Calculated properties

CdLaSi (space group I41md, no. 109); PBEsol; lowest zone-centre optic mode frequency (negative when imaginary): 63.47 1/cm
AlB2N3 (space group Imm2), -1.5% uniaxial strain along [010], other dimensions held; PBEsol; strain-induced change in total energy: 3.585 meV per atom; σ_uniaxial (tensile > 0): -10.52 GPa
CoIrRuNb (space group Pmmm, no. 47), at 6 GPa; HISS; cell volume per atom: 13.2 A^3/atom
LaCaNaBr6 (space group P3, no. 143); HISS (remark: without LO-TO splitting); highest Γ-point phonon frequency: 151 1/cm
MgCdO2 (space group R3m); PBEsol; Hill shear modulus: 27.95 GPa; VRH Young's modulus: 77.14 GPa; elastic constant C11: 147.6 GPa; elastic constant C12: 77.96 GPa; elastic constant C13: 79.76 GPa
Zn5Ga (space group P-3m1, no. 164); vdW-DF3-opt2; cell volume per atom: 15.1 A^3/atom
CsKLi2S2 (space group P4mm); MACE-MPA-0 (machine-learned potential); elastic constant C44: 12.67 GPa; Poisson's ratio (Voigt–Reuss–Hill average): 0.238; aggregate compressional wave velocity VP: 3.983 km s⁻¹; transverse elastic wave velocity in the polycrystal: 2.336 km s⁻¹; ΘD (elastic): 265.2 K
GaCu2Ge3 (space group P-4m2, no. 115); GAM; E_form: 0.15 eV atom⁻¹
GaAu2BaGe (space group I-4m2, no. 119); PBEsol; DOS within ~0.2 eV of EF: 0.454 states/eV per atom; Hill shear modulus: 25.81 GPa; VRH Young's modulus: 69.42 GPa; elastic constant C11: 121.2 GPa; elastic constant C12: 41.10 GPa; elastic constant C13: 61.94 GPa
ScCu4In (space group F-43m), +2.4% uniaxial strain along [001]; PET-OMat-S (machine-learned potential); cell volume per atom: 14.9 A^3/atom
RhLaLiSb (space group F-43m, no. 216); mBEEF; E_form: -0.92 eV atom⁻¹
GaFe3N (space group Pm-3m, no. 221); MS0; cell volume per atom: 10.0 A^3/atom
B2NAs (space group P-4m2), -1.6% uniaxial strain along [001]; r2SCAN (remark: doubtful: the gap is so narrow that the bands may be crossed or inverted); calculated energy band gap: 0.13 eV
GeO2 (germania) (space group I41/amd, no. 141); AM05 (remark: without LO-TO splitting); highest Γ-point phonon frequency: 794 1/cm; vs experiment: GeO2 (rutile-type, P42/mnm): highest zone-centre phonon 873 cm⁻¹ (300 K, micro-Raman spectroscopy)
MoBa3O6 (space group C2/m, no. 12), +1.5% biaxial strain in the (001) plane; HSE06; calculated energy band gap: 3.39 eV
Ti2WC2Si (space group P3m1); r2SCAN; crystal density: 7.685 g/cm³; mean nearest-neighbor separation: 2.203 Å; a: 3.060 Å; cell parameter along the c axis: 17.68 Å; mean first-shell distance ⟨R⟩ for the W site: 2.177 Å
B2 PdCu (space group Pm-3m), -1.5% biaxial strain in the (111) plane; SCAN; cell volume per atom: 12.8 A^3/atom; vs experiment: unstrained PdCu (Pm-3m): volume 13.34 Å³/atom (diffraction)
Ti2Y2GeSi (space group P4mm, no. 99); PET-OMat-S (machine-learned potential); bulk modulus: 83 GPa
In2BaTe2Se2 (space group C2, no. 5); BEEF-vdW; bulk modulus: 20 GPa
WTi2B6 (space group R-3m, no. 166); rMS-RPBEl; E_form: -0.79 eV atom⁻¹
Y2Fe4Si3Ge (space group Amm2), +2.4% biaxial strain in the (001) plane; HSE06; calculated energy band gap: 0.00 eV
PtCo2Fe (space group P4/mmm, no. 123); HISS (remark: doubtful: it relaxed to a cell whose proportions differ from the given one's by over 8%); net magnetization: 1.86 μB/atom
AuNb2C (space group R-3m, no. 166); HSE06; E_form: -0.52 eV atom⁻¹
Zr2NbCo2 (space group Immm), +2.4% biaxial strain in the (001) plane; MACE-MPA-0 (machine-learned potential) (remark: without LO-TO splitting); highest Γ-point phonon frequency: 213 1/cm